According to BEEF-vdW, orthorhombic Cs<sub>2</sub>Sb (space group Pnma) has an E<sub>f</sub> of -0.43 eV atom⁻¹. When CuAl2O4 (Fd-3m) is measured, the formation enthalpy is -1823 kJ/mol (298 K). At the DFT-PBEsol level, copper aluminate spinel shows an E<sub>f</sub> of -2.31 eV atom⁻¹. As measured, ZrN (Fm-3m) has a formation enthalpy of -87 kcal/mol (298 K). At the DFT-PBE level, cubic zirconium nitride shows an E<sub>f</sub> of -1.73 eV atom⁻¹. In experiments on AgY (Pm-3m), the formation enthalpy is -53.6 kJ/mol. According to hybrid DFT (HSE06), B2 AgY has an E<sub>f</sub> of -0.32 eV atom⁻¹. At the MS2 level, sulvanite-type copper niobium sulfide shows an E<sub>f</sub> of -0.57 eV atom⁻¹. As measured, KCN (Fm-3m) has a formation enthalpy of -113 kJ/mol (298 K). At the PET-OMat (a learned potential that was trained on PBE), at its own relaxed structure and not DFT's level, KCN (space group Pmmn) shows an E<sub>f</sub> of -0.28 eV atom⁻¹. Measurements on TiSi (Pnma) find a formation enthalpy of -143 kJ/mol (mass spectrometry). According to revTPSS, FeB-type titanium monosilicide (space group Pnma) has an E<sub>f</sub> of -0.89 eV atom⁻¹. At the BLYP level, cubic Pd<sub>3</sub>Li<sub>2</sub>B (space group P4<sub>3</sub>32) shows an E<sub>f</sub> of -0.52 eV atom⁻¹. When CuCrO2 (R-3m) is measured, the formation enthalpy is -670.8 kJ/mol, or -1.738 eV/atom (delafossite 3R, powder, 298 K, third-law analysis of literature emf data with measured heat capacity). According to PBE+U, CuCrO2 (space group R-3m) has an E<sub>f</sub> of -1.74 eV atom⁻¹. When K2Si2O5 (Cc) is measured, the formation enthalpy is -2508.7 kJ/mol (monoclinic, 298 K). According to HSE06+D3, monoclinic potassium disilicate (space group Cc) has an E<sub>f</sub> of -2.69 eV atom⁻¹. Experimentally, V5Si3 (I4/mcm) has a formation enthalpy of -395 kJ/mol. At the hybrid DFT (HSE06) level, V5Si3 (space group I4/mcm) shows an E<sub>f</sub> of -0.67 eV atom⁻¹. At the B3LYP level, PbFCl-type strontium fluorochloride shows an E<sub>f</sub> of -3.54 eV atom⁻¹.